formula  symmetry  system  functional  remark  result  expt.
YAuS2  R-3m  -  HSE06  -  volume 27 Å³/atom  -
YAg5Sb  P4/mmm  -  v2-sregTM  -  density of states within about 0.2 eV of the Fermi level 0.522 states/eV per atom  -
orthorhombic aluminum tetraoxycarbide  Cmc21  -2% [010] uniaxial strain  r2SCAN+D3(BJ)-ATM  -  volume 12 Å³/atom  unstrained Al4CO4 (Cmc21): volume 12.46 Å³/atom (diffraction)
YScAl2N4  C2/m  -  optB88-vdW  -  calculated band gap 0.9 eV  -
Li6NI3  P-3m1  -  MACE-MPA-0 (machine-learned potential)  -  lowest optical phonon at the zone centre (negative if imaginary) 42.34 cm⁻¹  -
BaCuAlSi2  I-4m2  -0.8% uniaxial strain along [001]  r²SCAN  -  calculated band gap 0.0 eV  -
Cu2ZnSiSe2Te2  Fmm2  -2% uniaxial strain along [001]  r²SCAN  -  energy relative to the unstrained cell 1.455 meV/atom; uniaxial stress, positive in tension -0.958 GPa  -
kotulskite (palladium monotelluride)  P63/mmc  -2.25% [0001] uniaxial strain  HISS  -  lowest optical phonon at the zone centre (negative if imaginary) 72.62 cm⁻¹  -
tetragonal ClO3ScSr2  P4/nmm  -  MS1  -  hole mass (harmonic mean over directions) 1.681 m_e  -
monoclinic COTa4  C2/m  lattice fixed to that of Ta4CN  HISS  -  calculated band gap 0.0 eV  -
tetragonal Si4TiW5  P4/mmm  -  r2SCAN+D3(BJ)-ATM  -  volume 14 Å³/atom  -
monoclinic Cd2PbSe4Zn  Pm  -1.2% (001) biaxial strain  SevenNet-0 (machine-learned potential)  without LO-TO splitting  highest zone-center phonon 177 cm-1  -
orthorhombic AlGaInP3  C2221  -  DD-PBE0+SOC  -  calculated smallest direct gap 2.238 eV  -
B19 MoRh  -  -  r²SCAN  -  density of states within about 0.2 eV of the Fermi level 0.770 states/eV per atom; mean Fermi velocity 5.315 10⁵ m/s  -
rhombohedral F3MoNa3O3  R3  -3% (0001) biaxial strain  r2SCAN0  -  calculated band gap 6.7 eV  -
monoclinic InSc3Te6Tl2  C2/m  -  PBEsol  -  bulk modulus 38 GPa  -
rhombohedral Cd3HgTe4  R3m  +1.5% [1-100] uniaxial strain  r²SCAN  -  energy relative to the unstrained cell 0.980 meV/atom; uniaxial stress, positive in tension 0.601 GPa  -
FePTe  P21/c  -  PBEsol  -  calculated smallest direct gap 0.919 eV  -
alpha-B  R-3m  -2.4% biaxial strain in the (0001) plane  r²SCAN  -  volume 7 Å³/atom  unstrained B (R-3m): volume 7.32 Å³/atom (diffraction)
tetragonal PtWZr6  I4/mmm  -2.4% strain along the [110] axis, no transverse cell relaxation  r²SCAN  -  mean distance to the nearest neighbour 2.906 Å; shortest distance from Zr to its first shell of neighbours 2.859 Å; longest distance from Zr to its first shell of neighbours 3.844 Å  -
AgCuBi  I4mm  on the lattice of AgCuIn  PET-OMAD-S (machine-learned potential)  -  lowest optical phonon at the zone centre (negative if imaginary) 107.1 cm⁻¹  -
hexagonal PdSiTi  P63mc  -  HSE06  -  elastic constant C33 198.6 GPa; elastic constant C44 77.58 GPa; Poisson's ratio (Hill average) 0.305; longitudinal speed of sound in a polycrystal 6.239 km/s; transverse speed of sound in a polycrystal 3.303 km/s; elastic Debye temperature 445.2 K  -
tetragonal CsCuK4O2Se  P4/mmm  +1.5% [001] uniaxial strain  r²SCAN  -  mean transverse strain -0.380 %  -
CsCl-type ruthenium aluminide  -  -  r²SCAN  -  volume 13 Å³/atom  volume 13.39 Å³/atom (diffraction)
tetragonal Mg4SSe2Te  P-4m2  -  PET-OMAD-S (machine-learned potential)  -  formation energy -1.1 eV/atom  -
cubic AsCu3S4  P-43m  -2% [110] uniaxial strain  OFR2  -  volume 18 Å³/atom  unstrained AsCu3S4 (Pmn21): volume 18.37 Å³/atom (diffraction)
rhombohedral CaF6Ni  R-3  +4.5% [1-100] uniaxial strain  PBEsol  -  static dielectric constant 6  -
orthorhombic AgAu3Ta6  Amm2  -  HSE06  -  calculated band gap 0.0 eV  -
triclinic In2O11Si4  P-1  -  HSE06+D3(BJ)  -  calculated smallest direct gap 4.209 eV; shear modulus (Hill average) 28.19 GPa; Young's modulus (Hill average) 74.41 GPa; Poisson's ratio (Hill average) 0.320  -
orthorhombic Al4GeHfO10  Amm2  -  r²SCAN  -  electron effective mass 0.53 m_e  -
rhombohedral CuIrLaZn  R3m  -  r²SCAN  without LO-TO splitting  highest zone-center phonon 229 cm-1  -
rhombohedral Ge2NiPtSi2  R-3m  -  r²SCAN  -  density 8.023 g/cm³; mean distance to the nearest neighbour 2.443 Å; lattice constant a 4.054 Å; lattice constant c 19.86 Å; mean distance from the Pt site to its 8 nearest neighbours 2.520 Å  -